Computed values

formula, symmetry, case, theory, result, observed
TiSSe, P-3m1, 2 GPa, optB88-vdW, density of electronic states g(E) within roughly 0.2 eV on either side of the Fermi level 0.256 states/eV per atom, -
BaSrF4, P4/mmm, -, PBE, atomic volume 19 Å³ per atom, -
MgCaO2, R-3m, biaxially strained by +2% in the (11-20) plane, rigid-ion Morse (force field), "elastic strain energy 6.424 meV atom⁻¹; average in-plane normal stress (+ tensile, − compressive) 4.369 GPa", -
rock-salt ZrN, Fm-3m, -, rSCAN, atomic volume 12 Å³ per atom, volume 11.99 Å³/atom (diffraction)